Compound, Symmetry, System, Theory, Remark, Result, expt.
ilmenite NbNaO3, -, -, PBEsol, -, crystallographic density D_x 4.252 g/cm^3; average nearest-neighbor distance ⟨d_NN⟩ 1.986 Å; unit cell dimension a 5.330 Å; cell length c 15.61 Å; minimum Nb–neighbor distance d_min 1.893 Å, "a = 5.335, c = 15.611 Å (powder, Powder X-ray Rietveld refinement); NbNaO3 (lueshite, Pbcm): density 4.44 g/cm³"
RhRu2, P-3m1, -, PBEsol, -, crystallographic density D_x 12.62 g/cm^3; average nearest-neighbor distance ⟨d_NN⟩ 2.622 Å; unit cell dimension a 2.690 Å; cell length c 12.81 Å; average nearest-neighbor distance at the 12-coordinate Rh site 2.680 Å, -
WCuBa2O6, P4/mmm, "ordering with P4/mmm symmetry, 33% of pairs unlike", PBEsol, -, crystallographic density D_x 7.427 g/cm^3; average nearest-neighbor distance ⟨d_NN⟩ 2.084 Å, -
bcc Zr, -, -, PBEsol, doubtful, crystallographic density D_x 6.980 g/cm^3, "density 6.47 g/cm³ (β, bcc, high-temperature phase, actual measurement temperature unclear)"
HfSiC2, R3m, -, PBE, -, crystallographic density D_x 7.211 g/cm^3; average nearest-neighbor distance ⟨d_NN⟩ 1.976 Å; unit cell dimension a 3.310 Å; cell length c 16.79 Å; average nearest-neighbor distance at the 4-coordinate Hf site 2.137 Å, -
InBiSb2, P-4m2, -, PBEsol, -, crystallographic density D_x 6.028 g/cm^3; average nearest-neighbor distance ⟨d_NN⟩ 2.893 Å; unit cell dimension a 4.763 Å; cell length c 6.888 Å; average nearest-neighbor distance at the 4-coordinate Bi site 3.039 Å, -
Ga2GeSiO7, Cm, -, PBE, -, crystallographic density D_x 4.634 g/cm^3; average nearest-neighbor distance ⟨d_NN⟩ 1.729 Å; unit cell dimension a 6.585 Å; b-axis length 8.118 Å; cell length c 4.996 Å; lattice angle β of the conventional cell 109.1 deg, -
Na2FBr, R-3m, -, PBEsol, -, crystallographic density D_x 3.198 g/cm^3; average nearest-neighbor distance ⟨d_NN⟩ 2.581 Å; unit cell dimension a 3.746 Å; cell length c 18.57 Å; average nearest-neighbor distance at the 6-coordinate Br site 2.853 Å, -
SnInAuO4, Pmc2_1, -, r2SCAN, -, crystallographic density D_x 8.865 g/cm^3; average nearest-neighbor distance ⟨d_NN⟩ 2.075 Å; unit cell dimension a 3.200 Å; b-axis length 5.853 Å; cell length c 9.892 Å; average nearest-neighbor distance at the 3-coordinate Au site 2.331 Å, -
beta-Nb2N, P-31m, -, PBE, -, crystallographic density D_x 8.171 g/cm^3; average nearest-neighbor distance ⟨d_NN⟩ 2.164 Å; unit cell dimension a 5.309 Å; cell length c 4.991 Å; average nearest-neighbor distance at the 3-coordinate Nb site 2.167 Å, "a = 5.267, c = 4.988 Å (β); Nb2N (phase not stated): density 8.33 g/cm³ (300 K, 32.4 at.% N)"
TiLu2MgO6, P4/mmm, -, r2SCAN, -, crystallographic density D_x 7.781 g/cm^3; average nearest-neighbor distance ⟨d_NN⟩ 2.018 Å; unit cell dimension a 3.782 Å; cell length c 7.732 Å; average nearest-neighbor distance at the 12-coordinate Lu site 2.705 Å, -
bcc Fe, Im-3m, -, PBEsol, doubtful, crystallographic density D_x 8.430 g/cm^3, density 7.86 g/cm³ (pure)
CrLa2MgO6, R-3, -, PBE, -, crystallographic density D_x 6.229 g/cm^3; average nearest-neighbor distance ⟨d_NN⟩ 2.038 Å; unit cell dimension a 5.574 Å; cell length c 13.38 Å; average nearest-neighbor distance at the 6-coordinate Cr site 1.924 Å, -
LiAuB2C2, Imm2, -, PBEsol, -, crystallographic density D_x 7.286 g/cm^3; average nearest-neighbor distance ⟨d_NN⟩ 1.830 Å; unit cell dimension a 2.732 Å; b-axis length 17.29 Å; cell length c 4.815 Å; average nearest-neighbor distance at the 18-coordinate Au site 2.744 Å, -
face-centered cubic Pd, -, -, PBEsol, doubtful, crystallographic density D_x 12.11 g/cm^3, density 12 g/cm³ (at STP)
cubic AlLaO3, Pm-3m, uniaxial strain ∥ [110]: -3%, PBEsol, -, crystallographic density D_x 6.733 g/cm^3; average nearest-neighbor distance ⟨d_NN⟩ 2.015 Å; minimum distance from La to its nearest neighbors 2.587 Å; distance from La to its farthest first-shell neighbor 2.677 Å; strain averaged over the two transverse directions 0.695 %, "unstrained AlLaO3 (rhombohedral perovskite, R-3c): density 6.51 g/cm³"
ordered Sn0.75Si0.25O2, Cmmm, -, PBE, -, crystallographic density D_x 6.242 g/cm^3; average nearest-neighbor distance ⟨d_NN⟩ 1.928 Å; unit cell dimension a 6.607 Å; b-axis length 6.622 Å; cell length c 6.229 Å; average nearest-neighbor distance at the 6-coordinate Si site 1.844 Å, -
GeBi2Sb2S7, P-3m1, -, rev-vdW-DF2, -, crystallographic density D_x 5.465 g/cm^3; average nearest-neighbor distance ⟨d_NN⟩ 2.736 Å; unit cell dimension a 3.948 Å; cell length c 21.58 Å; mean first-shell distance ⟨R⟩ for the S site 2.806 Å, -
InS, P63/mmc, started as NiAs type, PBE+D3(BJ), -, crystallographic density D_x 5.494 g/cm^3; average nearest-neighbor distance ⟨d_NN⟩ 2.820 Å; unit cell dimension a 3.819 Å; cell length c 7.030 Å; minimum In–neighbor distance d_min 2.820 Å, InS (Pnnm): density 5.18 g/cm³
Ca6N2SbAs, Fm-3m, (110) in-plane biaxial strain of -1.2%, PBE, -, crystallographic density D_x 3.507 g/cm^3; average nearest-neighbor distance ⟨d_NN⟩ 2.589 Å; minimum distance from As to its nearest neighbors 3.370 Å; distance from As to its farthest first-shell neighbor 3.428 Å; ε_⊥ (normal to the (110) plane) 0.507 %, -
MoW3, Ama2, -, r2SCAN, -, crystallographic density D_x 16.66 g/cm^3; average nearest-neighbor distance ⟨d_NN⟩ 2.599 Å; unit cell dimension a 5.069 Å; b-axis length 7.136 Å; cell length c 7.137 Å; average nearest-neighbor distance at the 14-coordinate Mo site 2.938 Å, -
wurtzite GaP, -, -, PBE, -, crystallographic density D_x 4.007 g/cm^3; average nearest-neighbor distance ⟨d_NN⟩ 2.381 Å; unit cell dimension a 3.881 Å; cell length c 6.396 Å; average nearest-neighbor distance at the 4-coordinate P site 2.384 Å, "GaP (P63mc): a = 3.839, c = 6.34 Å (nanostructure, powder X-ray diffraction); GaP (zinc blende, F-43m): density 4.1 g/cm³ (direct measurement)"
GeBi3SbSe7, P3m1, -, rev-vdW-DF2, -, crystallographic density D_x 6.915 g/cm^3; average nearest-neighbor distance ⟨d_NN⟩ 2.872 Å; unit cell dimension a 4.116 Å; cell length c 22.49 Å; mean first-shell distance ⟨R⟩ for the Se site 2.940 Å, -
BeBa2O3, Cmce, -, PBEsol, -, crystallographic density D_x 6.036 g/cm^3; average nearest-neighbor distance ⟨d_NN⟩ 2.019 Å; unit cell dimension a 5.455 Å; b-axis length 11.15 Å; cell length c 12.00 Å; average nearest-neighbor distance at the 4-coordinate Be site 1.699 Å, -
TiSi2O6, C2, -, PBE, -, crystallographic density D_x 2.413 g/cm^3; average nearest-neighbor distance ⟨d_NN⟩ 1.661 Å; unit cell dimension a 9.493 Å; b-axis length 5.037 Å; cell length c 5.759 Å; lattice angle β of the conventional cell 91.29 deg, -
cubic TiSrO3, Pm-3m, (001) in-plane biaxial strain of +0.5%, PBE, -, crystallographic density D_x 4.943 g/cm^3; average nearest-neighbor distance ⟨d_NN⟩ 2.136 Å; minimum distance from O to its nearest neighbors 1.965 Å; distance from O to its farthest first-shell neighbor 1.980 Å; ε_⊥ (normal to the (001) plane) -0.307 %, unstrained TiSrO3 (Pm-3m): density 5.13 g/cm³ (synthetic)
ordered Ge0.5Sn0.5Se, Pma2, -, rev-vdW-DF2, -, crystallographic density D_x 5.587 g/cm^3; average nearest-neighbor distance ⟨d_NN⟩ 2.689 Å; unit cell dimension a 5.876 Å; b-axis length 5.952 Å; cell length c 5.936 Å; mean first-shell distance ⟨R⟩ for the Se site 2.806 Å, -
wurtzite InN, P6_3mc, -, PBEsol, -, crystallographic density D_x 6.888 g/cm^3; average nearest-neighbor distance ⟨d_NN⟩ 2.159 Å; unit cell dimension a 3.541 Å; cell length c 5.721 Å; average nearest-neighbor distance at the 4-coordinate In site 2.161 Å, "density 6810 kg/m³ (wurtzite, 300 K), a = 3.53, c = 5.69 Å"
WTeO6, P4mm, -, PBE, -, crystallographic density D_x 6.048 g/cm^3; average nearest-neighbor distance ⟨d_NN⟩ 1.881 Å; unit cell dimension a 5.388 Å; cell length c 3.854 Å; average nearest-neighbor distance at the 3-coordinate Te site 1.909 Å, -
ordered ZnS0.25Se0.5Te0.25, Fmm2, -, PBE, -, crystallographic density D_x 4.999 g/cm^3; average nearest-neighbor distance ⟨d_NN⟩ 2.440 Å, -
BeCo2Ti, Fm-3m, (110) in-plane biaxial strain of +0.75%, PBEsol, -, crystallographic density D_x 6.854 g/cm^3; average nearest-neighbor distance ⟨d_NN⟩ 2.384 Å; minimum distance from Co to its nearest neighbors 2.383 Å; distance from Co to its farthest first-shell neighbor 2.408 Å; ε_⊥ (normal to the (110) plane) -0.553 %, -
ordered Sn0.5Ge0.5S, Pmn2_1, -, rev-vdW-DF2, -, crystallographic density D_x 4.662 g/cm^3; average nearest-neighbor distance ⟨d_NN⟩ 2.554 Å; unit cell dimension a 3.853 Å; b-axis length 10.92 Å; cell length c 4.324 Å; average nearest-neighbor distance at the 3-coordinate S site 2.574 Å, -